Simulation summary

Formula, Space group, Case, Theory, Remark, Result, expt.
Ti2CuAl, Pmmm, -, PBE, -, energy of formation -0.23 eV/atom, -
Rh2Ni3Al10, P4/mmm, "neutral Ni-on-Rh antisite (Ni_Rh), 30-atom simulation cell, with respect to the elemental phases", PW91, doubtful: it includes the strain energy of another functional's geometry, defect formation energy 0.81 eV, -
PbSiGe2, P-4m2, "substitutional Sb on the Si site (Sb_Si), 1-in-8 replacement", LDA, doubtful: it includes the strain energy of another functional's geometry, substitution energy 0.38 eV, -
BiSbSeTe2, R3m, "nanosheet, layer number N = 1", PBEsol+D3(BJ)+SOC, -, theoretical smallest direct gap 0.586 eV, -
ordered Hf0.25Ti0.75, P63/mmc, -, LDA, doubtful: it includes the strain energy of another functional's geometry, energy of formation 0.05 eV/atom, -
ordered Ge2.5Si0.5N4, I-4, "substitutional Ga on the Ge site (Ga_Ge) (site 1 of 2), 1-in-10 replacement", PBEsol, doubtful, net spin moment of the cell 0.188 μB; largest spin moment on one atom 0.051 μB, -
ordered Mg2Ge0.5Sn0.5O4, P3m1, -, HSE06, -, theoretical widest gap near the Fermi level 4.240 eV; theoretical gap between filled and empty levels 4.240 eV, -
TiSnO4, Cmmm, "(010) surface, 10.0 Å film", rigid-ion Morse (force field), -, surface energy 1.85 J/m2, -
Co2NiSi6, P-3m1, "(10-10)-oriented surface, 6.5 Å thick film", PET-MAD-S 1.6 (machine-learned potential), -, surface energy 2.00 J/m2, -
rock-salt ZrP, -, -, PBEsol, "doubtful: the k-mesh, or the interpolation on it, may be too coarse", density of states within about 0.4 eV of the Fermi level 0.458 states/eV per atom, -
Ru, -, "substitutional Pt (Pt_Ru), 1-in-36 replacement", PBE, -, lattice constant a 2.723 Å; lattice constant c 4.298 Å; mean distance from the doped site to its 12 nearest neighbours 2.720 Å; change in volume per atom 0.340 %, -
MgSbSe3, R-3, -, PET-MAD-S 1.6+D3(BJ) (machine-learned potential), -, volume 25.9 Å³/atom, -
ScTaB4, Pmmm, "neutral B monovacancy (V_B) (site 2 of 2), 24-atom simulation cell, with respect to the elemental phases", PET-OMAD-S (machine-learned potential), -, defect formation energy 2.59 eV, -
MoGeSi, Cmcm, "substitutional W on the Mo site (W_Mo), x_W = 25%", PBEsol, -, density of states within about 0.4 eV of the Fermi level 0.192 states/eV per atom, -
TaMoIr2Si2, Pmc21, -, SevenNet-l3i5 (machine-learned potential), -, shear modulus (Hill average) 58.12 GPa; Young's modulus (Hill average) 160.8 GPa; Poisson's ratio (Hill average) 0.383; longitudinal speed of sound in a polycrystal 4.767 km/s; transverse speed of sound in a polycrystal 2.076 km/s; elastic Debye temperature 284.8 K, -
ordered W0.5Mo0.5SSe, Cm, "nanosheet, layer number N = 1", MACE-MPA-0+D3(BJ) (machine-learned potential), -, energy of formation -0.71 eV/atom, -
wurtzite AlN, P63mc, -, PBE, -, energy of formation -1.39 eV/atom, "formation enthalpy = -318 kJ/mol (298 K, Kubaschewski thermochemical tables)"
Rb2KCrF6, Fm-3m, -, HSE06, -, net moment 0.30 μB/atom, -
Al, -, "(0001)-cut slab, ca. 12 Å thick, outermost aluminum exchanged for cobalt", PBE, doubtful, density of states within about 0.2 eV of the Fermi level 0.790 states/eV per atom, -
Mo2GaC MAX phase, -, "neutral Mo monovacancy (V_Mo), periodic cell with 32 atoms", LDA, -, density of states within about 0.4 eV of the Fermi level 0.543 states/eV per atom, -
ZrSSe, R3m, "sheet, 2 layers", PBE+D3(BJ), doubtful, ionization energy 6.42 eV, -
B2 CsCl, -, -, PET-OMat-S (machine-learned potential), -, volume 37.3 Å³/atom, volume = 35.04 Å³/atom (diffraction)
B2NP, P3m1, "(11-20)-oriented surface, 5.8 Å thick film", revPBE, -, theoretical band gap 0.89 eV, -
K2WBrCl5, I4mm, -, PET-OMat-S (machine-learned potential), doubtful: the cell and its end members may not have kept one structure, energy of mixing from K2WCl6 and K2WBr6 in the Fm-3m structure 1.634 meV/atom, -
ZrAlB4, Pmmm, "neutral Zr vacancy, 24-atom cell", PBE, -, density of states within about 0.4 eV of the Fermi level 0.178 states/eV per atom, -
WMo3Se3S3Te2, Pm, "neutral Te vacancy (next to 1 Mo and 2 W), 24-atom cell", PBE+D3(BJ), -, mean outward shift of the defect site's first shell of neighbours -0.091 Å; largest shift of a host atom 0.116 Å, -
PtBi2, I4/mmm, -, PET-MAD-S 1.6 (machine-learned potential), -, shear modulus (Hill average) 5.19 GPa; Young's modulus (Hill average) 14.96 GPa; elastic constant C11 74.55 GPa; elastic constant C12 51.81 GPa; elastic constant C13 26.09 GPa; elastic constant C33 50.19 GPa, -
MoTe2, -, nanosheet, LDA, -, electron affinity 3.90 eV, -
Sn2GeSiO8, Cmm2, "Ga substituting for Sn (site 1 of 2), 1 in 8", r2SCAN, -, theoretical widest gap near the Fermi level 2.037 eV; theoretical gap between filled and empty levels 0.000 eV, -
ordered Sn0.5Si0.5O2, I41md, -, TPSS, -, hole mass (harmonic mean over directions) 1.377 m_e, -
Ag3Cd, P63/mmc, "(0001) surface, 4.8 Å film", PBEsol, -, mean distance to the nearest neighbour 2.871 Å; distance between the film's outermost nuclei 2.515 Å; shortest distance between two atoms 2.863 Å, -
TaCu, R-3m, -, PBE, -, lattice constant a 2.802 Å; lattice constant c 13.89 Å, -